Simulation summary

Crystal  Space group  Case  experiment  Theory  Result
Ir  -  (111)-cut slab, around 11 angstroms thick, outermost iridium swapped out for palladium  -  GGA-PBEsol  density of states within about 0.2 eV of the Fermi energy 1.000 states/eV per atom
monoclinic Hf3O8Zr  C2/m  -  -  optB88-vdW  ΔHf -3.85 eV per atom
trigonal S2V  P-3m1  free-standing 2D crystal, number of layers: 1  -  PBE+D3(BJ)  cleavage energy 0.64 J m-2
monoclinic S5SeTiZr  Pm  free-standing 2D crystal, number of layers: 1  -  vdW-DF-cx  calculated Eg 0.53 eV
trigonal HfTe4Ti  P-3m1  neutral antisite Ti on the Te sublattice (TiTe) (next to 3 Hf), vs. pure elements, 24 atoms/cell  -  PBE+D3(BJ)  formation energy 3.26 eV
trigonal GeO8SiSn2  P3  -  -  HSE06@PBE  calculated Eg 4.31 eV
BrLi  -  (001)-cut slab, around 14 angstroms thick, outermost lithium swapped out for silver  -  r²SCAN  E_vac − E_VBM 5.03 eV
monoclinic BiBrCdS2  C2/m  -  volume 24.94 Å³/atom (293 K, diffraction)  PET-MAD-S 1.6 (machine-learned potential)  average volume per atom 25.4 Å3/atom
hexagonal AsBr2KSn2(11-20)  P-6m2  4.2-Å-thick slab  -  HSE  E_vac − E_VBM 4.83 eV
monoclinic Ge3Si5Ti4  C2  neutral Ti monovacancy (VTi) (site 2 of 3), vs. pure elements, 36 atoms/cell  -  GGA-PBEsol  formation energy 3.72 eV
orthorhombic Al3N2P(100)  Imm2  10.0-Å-thick slab  -  LAK  CBM depth below vacuum 3.33 eV
In2PAs  -  (11-20) film, about 10 Å thick ({110} on the underlying cubic axes), with Al for the outermost In  -  RPBE  workfunction 4.52 eV